DFT results

PET-OMat-S (machine-learned potential) predicts that monoclinic AuCu₅Sn₆ in C2/m (-1.5% biaxial strain in the (010) plane) has a volume of 20 Å^3/atom.
PET-MAD-S 1.6 (machine-learned potential) gives cubic Pb₂ZrNbO₆ in Fm3̄m (+0.8% biaxial strain in the (001) plane) a volume of 14 Å^3/atom.
SevenNet-l3i5 (machine-learned potential) gives orthorhombic SnSiO₄ in Cmmm (+1% biaxial strain in the (010) plane) a volume of 10 Å^3/atom.
DFT-PBEsol gives tetragonal Al₂PSb in P4/mmm (at 6 GPa) a volume of 19 Å^3/atom.
DFT-r2SCAN gives orthorhombic Cr₃GaB₄ in Pmmm a volume of 9 Å^3/atom.
Experimentally, PbSe (Fm-3m) has a volume of 28.71 Å³/atom (diffraction). DFT (LDA) gives rock-salt PbSe in Fm-3m a volume of 28 Å^3/atom.
DFT-PBEsol predicts that monoclinic Sn₃Ge in C2/m has a volume of 25 Å^3/atom.
MACE-MPA-0 (machine-learned potential) gives trigonal Ge₇Si in P3m1 (+1% biaxial strain in the (0001) plane) a volume of 23 Å^3/atom.
DFT-PBEsol predicts that tetragonal Na₂Zn₂SiSe in P4mm (+3% biaxial strain in the (001) plane) has a volume of 21 Å^3/atom.
PET-OMat-S (machine-learned potential) predicts that tetragonal Co₃Pt₂Pd₃ in P4mm has a volume of 14 Å^3/atom.
PBE+D3(BJ) predicts that trigonal NaSbTe₂ in P3m1 has a volume of 38 Å^3/atom.
DFT-PBE predicts that Nb4AsP3 in C2 has a volume of 16 Å^3/atom.